First-principles data

PBEsol run on Ga7P4Sb3 (R3m, no. 160), ε_biax = +1.5% in the (11-20) plane, all other strains zero finished: strain energy per atom = 4.848 meV/atom, mean in-plane normal stress in the tension-positive convention = 2.288 GPa
PBEsol run on Ir2Co5 (R-3m, no. 166), +1.5% equibiaxial strain in (0001) finished: a = 2.625 angstrom, lattice parameter c = 42.31 angstrom, ρ = 13.40 g/cc, average distance from each atom to its closest neighbor = 2.473 angstrom, minimum first-shell distance around Co = 2.416 angstrom, maximum first-shell bond length around cobalt = 2.625 angstrom
PBEsol+D3 run on Mg2Lu2O5 (P6_3/mmc, no. 194) finished: electron effective mass m* = 0.37 mₑ
LDA run on Y3PdNiCuSi3 (P-6, no. 174), -1.2% equibiaxial strain in (0001) finished: density of states within about 0.2 eV of the Fermi energy = 0.336 states/eV per atom
PBEsol run on Ti2MnPt2CoAl2 (C222, no. 21), chemically ordered, C222 finished: ρ = 10.05 g/cc, average distance from each atom to its closest neighbor = 2.586 angstrom, a = 5.992 angstrom, b = 18.12 angstrom, lattice parameter c = 5.967 angstrom
r2SCAN run on Hf6CrSn2 (P-62m), +2.4% biaxial strain in the (10-10) plane finished: lattice parameter c = 3.571 angstrom, ρ = 11.81 g/cc, average distance from each atom to its closest neighbor = 2.796 angstrom, minimum first-shell distance around Cr = 2.571 angstrom, maximum first-shell bond length around chromium = 2.638 angstrom, strain along the (10-10) plane normal = -2.749 %
r2SCAN run on Ir2Sn2SeS (Pc, no. 7), -1.2% equibiaxial strain in (010) finished: calculated energy gap = 0.65 eV
PET-OMAD-S+D3(BJ) (machine-learned potential) run on NbSI2 (C2) (remark: doubtful: it relaxed to a cell whose proportions differ from the given one's by over 8%) finished: formation energy from the elements = -0.84 eV/atom
r2SCAN+D4+SOC run on CaAgSb (Pnma, no. 62), +0.5% equibiaxial strain in (001) finished: volume = 24.8 A^3/atom; vs experiment: unstrained CaAgSb (Pnma): volume = 24.75 Å³/atom (diffraction)
PBEsol run on HgSiCl6 (R-3, no. 148) finished: formation energy from the elements = -0.88 eV/atom
PBEsol run on Cs4CrTe4 (I-42m) (remark: doubtful) finished: electron effective mass m* = 1.62 mₑ
LDA+U run on MgVO3 (Cmcm, no. 63) (remark: doubtful) finished: electron effective mass m* = 2.24 mₑ
PBEsol run on Pd3Au4 (Immm, no. 71) finished: a = 2.833 angstrom, b = 3.947 angstrom, lattice parameter c = 19.86 angstrom, ρ = 16.55 g/cc, average distance from each atom to its closest neighbor = 2.808 angstrom
PET-OMAD-S (machine-learned potential) run on HfTiCSi (Pm, no. 6) finished: volume = 13.8 A^3/atom
TM run on PtNO2F6 (Cmmm, no. 65), external pressure of 6 GPa finished: calculated energy gap = 0.00 eV
PBEsol+D3(BJ) run on Na8SF6 (R-3, no. 148), using the Ag8SF6 cell parameters finished: calculated Eg (direct) = 2.893 eV